{"compound": "AlScN2", "space_group": "R-3m", "system": "(10-10) in-plane biaxial strain of +3.6%", "method": "PBE", "remark": "doubtful", "me* [m_0]": 0.42}
{"compound": "Sn2AuCo", "space_group": "P-3m1", "method": "r2SCAN", "remark": "doubtful: it includes the strain energy of another functional's geometry", "formation enthalpy [eV per atom]": -0.05}
{"compound": "ZrSSe", "system": "atomically thin sheet, under an in-plane biaxial strain of +1.5%", "method": "PBEsol", "me* [m_0]": 0.45}
{"compound": "Pb2Ag5O6", "space_group": "P-31m", "method": "PBE", "volume per atom [Å^3/atom]": 15.9, "experimental value": "volume 15.03 Å³/atom (diffraction)"}
{"compound": "ReMoTe4", "system": "atomically thin sheet", "method": "PBE", "N(E) within ~0.2 eV of EF [states/eV per atom]": 0.361}
{"compound": "Pb8S6SeTe", "space_group": "R-3m", "method": "PET-OMAD-S (machine-learned potential)", "volume per atom [Å^3/atom]": 26.9}
{"compound": "Ti2CaPbO6", "space_group": "I-42m", "method": "PBE", "computed direct band gap [eV]": 1.916}
{"compound": "Hf2Zr3NbN6", "space_group": "P3m1", "method": "PET-OMAD-S (machine-learned potential)", "remark": "without LO-TO splitting", "top zone-centre optical mode [cm^-1]": 637}
{"compound": "AlRu2Nb", "space_group": "P4/mmm", "method": "revPBE", "volume per atom [Å^3/atom]": 15.0, "experimental value": "AlRu2Nb (Fm-3m): volume 14.43 Å³/atom (diffraction)"}
{"compound": "TiBi2HgO6", "space_group": "P4mm", "method": "PBE+D3(BJ)", "volume per atom [Å^3/atom]": 15.3}
{"compound": "fergusonite NbLaO4", "space_group": "C2/c", "method": "optB88-vdW", "volume per atom [Å^3/atom]": 14.1, "experimental value": "volume 13.85 Å³/atom (diffraction)"}
{"compound": "NaAgTe", "space_group": "Pnma", "system": "at 8 GPa", "method": "HSE06@PBE", "computed band gap [eV]": 1.48}
{"compound": "Zn2HgCdS4", "space_group": "P3m1", "method": "SevenNet-0 (machine-learned potential)", "formation enthalpy [eV per atom]": -0.56}
{"compound": "Hg2AsCl", "space_group": "P3m1", "method": "PBE", "crystal density [g/cc]": 6.547, "lattice constant a [Å]": 4.544, "c-axis length [Å]": 7.257, "first-shell ⟨d⟩ at the Hg site [Å]": 2.745}
{"compound": "Zn2Cd3BeS6", "space_group": "P3m1", "method": "PBEsol", "B0 [GPa]": 69}
{"compound": "rutile TiO2", "space_group": "P42/mnm", "system": "-1.5% biaxial strain in the (001) plane", "method": "r2SCAN", "remark": "doubtful", "me* [m_0]": 0.88, "experimental value": "unstrained TiO2 (anatase, I41/amd): electron mass 1 m_e (smallest effective mass, slightly oxygen-deficient)"}
{"compound": "La2SSe2", "space_group": "P-6m2", "system": "(10-10) in-plane biaxial strain of -1.5%", "method": "PBE+D4", "volume per atom [Å^3/atom]": 33.9}
{"compound": "AlW4Nb2Ta", "space_group": "P4/mmm", "system": "ε_biax = +3.6% in the (110) plane, all other strains zero", "method": "PBE", "N(E) within ~0.2 eV of EF [states/eV per atom]": 0.937, "E_strain [meV per atom]": 59.51, "half-trace of the in-plane stress tensor (compression negative) [GPa]": 14.68}
{"compound": "Cu3NiPt2", "space_group": "P-3m1", "system": "(0001) in-plane biaxial strain of +1%", "method": "PBE", "lattice constant a [Å]": 2.718, "c-axis length [Å]": 12.62, "crystal density [g/cc]": 13.15, "average nearest-neighbor distance [Å]": 2.592, "distance from nickel to the closest atom in its first coordination shell [Å]": 2.642, "distance from nickel to the furthest atom in its first coordination sphere [Å]": 2.718}
{"compound": "Ga4Se3S", "space_group": "P3m1", "system": "applied [11-20]–[0001] shear of +2.4%", "method": "rev-vdW-DF2", "me* [m_0]": 0.13}
{"compound": "NiPtIrFe", "space_group": "P2/m", "method": "r2SCAN", "remark": "not the ground state", "total magnetic moment per atom [μB/atom]": 1.21}
{"compound": "SnCuSrO4", "space_group": "I4mm", "method": "PBE+D3(BJ)", "volume per atom [Å^3/atom]": 13.1}
{"compound": "Cu3Au-type NiPt3", "method": "r2SCAN", "remark": "not the ground state; doubtful", "total magnetic moment per atom [μB/atom]": 0.44}
{"compound": "cubic perovskite BaGeO3", "space_group": "Pm-3m", "system": "at 8 gigapascals", "method": "r2SCAN", "volume per atom [Å^3/atom]": 11.5}